First-principles data

When Gd3Ni3AlGa2 (Amm2) is calculated with r2SCAN, the magnetization M is 2.46 μB/atom. When Co5Ga6V (Immm) is calculated with PBEsol, the magnetization M is 0.25 μB/atom. When FeNi4Pt (C2/m) (under +5.4% shear between [001] and [010]) is calculated with PBEsol, the magnetization M is 0.94 μB/atom. When Mo2S6V (C2/m) is calculated with MGGAC, the magnetization M is 0.07 μB/atom. When Ni2O6ScTa (R3) is calculated with CAM-B3LYP, the magnetization M is 0.00 μB/atom. When NbO8Ti3 (Cmmm) is calculated with r2SCAN, the magnetization M is 0.08 μB/atom. We ran LDA on HfZnMn (I4mm) and found that its magnetization M is 0.00 μB/atom. We ran r2SCAN on FePt2Zn (Pmmm) (spin spiral, turn angle 120°) and found that its magnetization M is 0.00 μB/atom. We ran PBEsol on Fe5NiPt4 (Pmmm) and found that its magnetization M is 1.63 μB/atom. Experiment gives unstrained CoFe2Si (inverse Heusler Xa (Hg2CuTi type), F-43m) a saturation moment per atom of 1.248 μB. When inverse Heusler CoFe2Si (+3% (001) biaxial strain) is calculated with vdW-DF2, the magnetization M is 1.25 μB/atom. We ran r2SCAN on NNi8 (P42/mnm) and found that its magnetization M is 0.44 μB/atom. When CoPd2 (Immm) is calculated with PBEsol, the magnetization M is 0.88 μB/atom. We ran MS1 on Ni2CoGaO6 (R3) and found that its magnetization M is 0.20 μB/atom. We ran HSE06 on H7KMn2 (Cmmm) and found that its magnetization M is 0.80 μB/atom. We ran PBEsol+SOC on Gd2NbO8Ta (P2) and found that its magnetization M is 1.16 μB/atom. We ran PBEsol on double perovskite CrO6SbSr2 (C2/m) (spin-parallel state) and found that its magnetization M is 0.30 μB/atom. We ran WC on Mg4NiO5 (C2/m) (spin-parallel state) and found that its magnetization M is 0.20 μB/atom. We ran rev-vdW-DF2+U+SOC on MnNiO8Te2 (P-3m1) (in the MnNiSe2O8 lattice) and found that its magnetization M is 0.58 μB/atom. We ran PBEsol on FeGeNa2S4 (C2) (spin spiral, turn angle 120°) and found that its magnetization M is 0.00 μB/atom. We ran r2SCAN on TiTe3 (titanium tritelluride) (P4/mmm) and found that its magnetization M is 0.49 μB/atom. In experiments on Ni3Pt (Pm-3m), the saturation moment per atom is 0.415 μB (Cu3Au type, 0 K, ordered state). We ran LDA on L12 Ni3Pt and found that its magnetization M is 0.55 μB/atom. Experimentally, Sr2FeMoO6 (I4/m) has a saturation moment per atom of 0.36 μB (low temperature). When Sr2FeMoO6 (strontium ferromolybdate) (P4/mmm) is calculated with vdW-DF, the magnetization M is 0.33 μB/atom. When S6Ta2V (P-31m) is calculated with r²SCAN+D3(BJ), the magnetization M is 0.30 μB/atom. We ran r²SCAN-L on Co10MoNb (R-3) and found that its magnetization M is 0.94 μB/atom. We ran PBEsol on Fe2O5Sr2 (Pbcm) and found that its magnetization M is 0.89 μB/atom. We ran r²SCAN+SOC on CGaV3 (Pm-3m) (in the Ti3GaC lattice) and found that its magnetization M is 0.91 μB/atom. When Co2GaNi (P4/mmm) is calculated with WC, the magnetization M is 0.74 μB/atom. When NaCl-type uranium monobismuthide is calculated with PBEsol+SOC, the magnetization M is 1.15 μB/atom. When ScBi2FeO6 (R-3) is calculated with vdW-DF-C09, the magnetization M is 0.49 μB/atom. We ran SOGGA on MnO2Pb2SSeZn (P3m1) and found that its magnetization M is 0.62 μB/atom. In the lab, MnGe (B20, P213) shows a saturation moment per atom of 0.95 μB (in a saturating field, 5 K, approximate; field-induced technical saturation above about 13 T, helimagnet, magnetization curves). We ran r2SCAN on MnGe (manganese monogermanide) (P6/mmm) (↑↓↑↓ spin stacking of (0001) planes) and found that its magnetization M is 0.00 μB/atom. When CrI6LiRb2 (P-3m1) (-2.25% (0001) biaxial strain) is calculated with PBEsol, the magnetization M is 0.30 μB/atom.